Simulation summary

At the r²SCAN+U, scaled to measurement level, Cs₂CaCl₄ (space group Pbam, no. 55) shows a Mn²⁺ emission energy (r2SCAN+U) of 2.00 eV.
According to HSEsol, Mg₈AlTe₆Se₃ (space group P1, no. 1) has a crystallographic density D_x of 3.74 g cm⁻³.
At the r²SCAN level, UPt₅Cd₂ (space group P4/mmm, no. 123) shows a crystallographic density D_x of 17.05 g cm⁻³, an E_hull (compound itself excluded from the hull) of 15 meV per atom, an E_coh per atom of 5.13 eV per atom and a density of states at the Fermi energy of 0.31 per eV per atom.
At the r²SCAN+U+rVV10 level, an orthorhombic La₂CuO₄(001) slab shows an ionization energy of 4.92 eV.
At the r²SCAN+U level, CsLiNi₁₂Ta₂O₁₈ (space group C2/m, no. 12) shows a net magnetic moment μ of 0.00 Bohr magnetons per atom.
At the r²SCAN level, the (102) surface of Zn2ScTi2TaO10 (space group Pbcm) shows an ionization energy of 7.05 eV.
At the r²SCAN level, the (100) surface of ZrTiCo4 (space group F-43m) shows a work function φ of 4.15 eV.
According to r²SCAN, the (0001) surface of Ni2Pt3 (space group R-3m) has a work function φ of 5.06 eV.
Experiment gives SrS2 (C2/c) a band gap of 2.47 eV (nanostructure, diffuse reflectance). At the HSE level, SrS₂ (space group Pa-3, no. 205) shows a theoretical smallest direct gap of 3.65 eV and a theoretical E_g^SOC of 3.57 eV.
Experimentally, ZrIr (Pm-3m) has a volume of 18.26 Å³/atom (diffraction). At the r²SCAN level, ZrIr (space group Cmcm, no. 63) shows a volume per atom of 18.2 Å^3/atom.
According to r²SCAN, SrLa₂IrO₆ (space group P2₁/c, no. 14) has a volume per atom of 14.6 Å^3/atom.
At the r²SCAN+D4 level, Ti₂Nb₄N₃Cl₆ (space group C2/m, no. 12) shows a rigidity modulus of 16 GPa and a tensile modulus of 44 GPa.